formula; space group; case; method; remark; result; measured
Pd₃NiO₈; C2/m; -; DFT (r2SCAN); -; "lattice thermal conductivity in its best direction at 300 K by the Boltzmann equation in r2SCAN 67.85 W/(m K); rise in the lattice thermal conductivity in r2SCAN at 300 K with one isotope of each element 7.2 %"; -
La2SnS5; Pbam; temperature: 300; DFT (r2SCAN); -; "lattice thermal conductivity in its best direction at 300 K by the Boltzmann equation in r2SCAN 3.43 W/(m K); mean lattice thermal conductivity with one isotope of each element at 300 K by the Boltzmann equation in r2SCAN 2.20 W/(m K); share of the heat-carrying phonons' scattering that is by four-phonon collisions at 300 K by the Boltzmann equation in r2SCAN 9.0 %; free path beyond which half of the heat is carried at 300 K by the Boltzmann equation in r2SCAN 13.9 nm; lattice thermal conductivity along a at 300 K by the Boltzmann equation in r2SCAN 1.76 W/(m K); lattice thermal conductivity along b at 300 K by the Boltzmann equation in r2SCAN 1.37 W/(m K)"; -
TiGe₃O₈; Cmmm; temperature: 300; DFT (r2SCAN); -; "lattice thermal conductivity in its best direction at 300 K by the Boltzmann equation in r2SCAN 29.31 W/(m K); mean lattice thermal conductivity with one isotope of each element at 300 K by the Boltzmann equation in r2SCAN 24.29 W/(m K); share of the heat-carrying phonons' scattering that is by four-phonon collisions at 300 K by the Boltzmann equation in r2SCAN 3.9 %; free path beyond which half of the heat is carried at 300 K by the Boltzmann equation in r2SCAN 45.3 nm; lattice thermal conductivity along a at 300 K by the Boltzmann equation in r2SCAN 20.91 W/(m K); lattice thermal conductivity along b at 300 K by the Boltzmann equation in r2SCAN 20.68 W/(m K)"; -
beta-MoSi2; P6222; temperature: 300; DFT (r2SCAN); -; "lattice thermal conductivity in its best direction at 300 K by the Boltzmann equation in r2SCAN 24.91 W/(m K); mean lattice thermal conductivity with one isotope of each element at 300 K by the Boltzmann equation in r2SCAN 21.15 W/(m K); share of the heat-carrying phonons' scattering that is by four-phonon collisions at 300 K by the Boltzmann equation in r2SCAN 3.1 %; free path beyond which half of the heat is carried at 300 K by the Boltzmann equation in r2SCAN 48.2 nm; lattice thermal conductivity along a at 300 K by the Boltzmann equation in r2SCAN 16.33 W/(m K); lattice thermal conductivity along b at 300 K by the Boltzmann equation in r2SCAN 16.33 W/(m K)"; MoSi2 (C11b, I4/mmm): thermal conductivity 58.9 W/(m K)
3R-tungsten disulfide; R3m; temperature: 300; r²SCAN+rVV10; -; "lattice thermal conductivity in its best direction at 300 K by the Boltzmann equation in r2SCAN 197.83 W/(m K); mean lattice thermal conductivity with one isotope of each element at 300 K by the Boltzmann equation in r2SCAN 180.19 W/(m K); share of the heat-carrying phonons' scattering that is by four-phonon collisions at 300 K by the Boltzmann equation in r2SCAN 4.8 %; free path beyond which half of the heat is carried at 300 K by the Boltzmann equation in r2SCAN 337.1 nm; lattice thermal conductivity along a at 300 K by the Boltzmann equation in r2SCAN 197.83 W/(m K); lattice thermal conductivity along b at 300 K by the Boltzmann equation in r2SCAN 197.83 W/(m K)"; WS2 (P63/mmc): thermal conductivity 124 W/(m K) (in the basal plane, 295 K)
HfSe2S; P21/m; temperature: 300; r²SCAN+rVV10; -; "lattice thermal conductivity in its best direction at 300 K by the Boltzmann equation in r2SCAN 3.76 W/(m K); mean lattice thermal conductivity with one isotope of each element at 300 K by the Boltzmann equation in r2SCAN 2.13 W/(m K); share of the heat-carrying phonons' scattering that is by four-phonon collisions at 300 K by the Boltzmann equation in r2SCAN 21.0 %; free path beyond which half of the heat is carried at 300 K by the Boltzmann equation in r2SCAN 6.0 nm"; -
PdF2; Pa-3; temperature: 300; DFT (r2SCAN); without scattering by spins; "lattice thermal conductivity in its best direction at 300 K by the Boltzmann equation in r2SCAN 10.55 W/(m K); mean lattice thermal conductivity with one isotope of each element at 300 K by the Boltzmann equation in r2SCAN 10.78 W/(m K); lattice thermal conductivity along a at 300 K by the Boltzmann equation in r2SCAN 10.55 W/(m K); lattice thermal conductivity along b at 300 K by the Boltzmann equation in r2SCAN 10.55 W/(m K); lattice thermal conductivity along c at 300 K by the Boltzmann equation in r2SCAN 10.55 W/(m K)"; -
chalcopyrite magnesium silicon phosphide; -; temperature: 300; DFT (r2SCAN); -; "lattice thermal conductivity in its best direction at 300 K by the Boltzmann equation in r2SCAN 26.62 W/(m K); mean lattice thermal conductivity with one isotope of each element at 300 K by the Boltzmann equation in r2SCAN 27.05 W/(m K); share of the heat-carrying phonons' scattering that is by four-phonon collisions at 300 K by the Boltzmann equation in r2SCAN 6.4 %; free path beyond which half of the heat is carried at 300 K by the Boltzmann equation in r2SCAN 202.8 nm; lattice thermal conductivity along a at 300 K by the Boltzmann equation in r2SCAN 26.62 W/(m K); lattice thermal conductivity along b at 300 K by the Boltzmann equation in r2SCAN 26.62 W/(m K)"; -
ordered Ge₀.₅Si₀.₅O₂; Cmmm; temperature: 300; DFT (r2SCAN); -; "lattice thermal conductivity in its best direction at 300 K by the Boltzmann equation in r2SCAN 68.69 W/(m K); mean lattice thermal conductivity with one isotope of each element at 300 K by the Boltzmann equation in r2SCAN 55.05 W/(m K); share of the heat-carrying phonons' scattering that is by four-phonon collisions at 300 K by the Boltzmann equation in r2SCAN 2.2 %; free path beyond which half of the heat is carried at 300 K by the Boltzmann equation in r2SCAN 64.0 nm; lattice thermal conductivity along a at 300 K by the Boltzmann equation in r2SCAN 48.35 W/(m K); lattice thermal conductivity along b at 300 K by the Boltzmann equation in r2SCAN 40.88 W/(m K)"; -
LiNbO3-type zinc metastannate; R3c; -; DFT (r2SCAN); -; lattice thermal conductivity in its best direction at 300 K by the Boltzmann equation in r2SCAN 8.80 W/(m K); -
Be₂PoTe; I4̄2d; temperature: 300; DFT (r2SCAN); -; "lattice thermal conductivity in its best direction at 300 K by the Boltzmann equation in r2SCAN 28.26 W/(m K); mean lattice thermal conductivity with one isotope of each element at 300 K by the Boltzmann equation in r2SCAN 32.73 W/(m K); share of the heat-carrying phonons' scattering that is by four-phonon collisions at 300 K by the Boltzmann equation in r2SCAN 7.0 %; free path beyond which half of the heat is carried at 300 K by the Boltzmann equation in r2SCAN 166.7 nm; lattice thermal conductivity along a at 300 K by the Boltzmann equation in r2SCAN 28.26 W/(m K); lattice thermal conductivity along b at 300 K by the Boltzmann equation in r2SCAN 28.26 W/(m K)"; -
AuAgSb₂Te₂; Cc; temperature: 300; r²SCAN+rVV10; -; "lattice thermal conductivity in its best direction at 300 K by the Boltzmann equation in r2SCAN 1.88 W/(m K); mean lattice thermal conductivity with one isotope of each element at 300 K by the Boltzmann equation in r2SCAN 1.51 W/(m K); share of the heat-carrying phonons' scattering that is by four-phonon collisions at 300 K by the Boltzmann equation in r2SCAN 13.9 %; free path beyond which half of the heat is carried at 300 K by the Boltzmann equation in r2SCAN 33.4 nm; lattice thermal conductivity along a at 300 K by the Boltzmann equation in r2SCAN 1.84 W/(m K); lattice thermal conductivity along b at 300 K by the Boltzmann equation in r2SCAN 0.90 W/(m K)"; -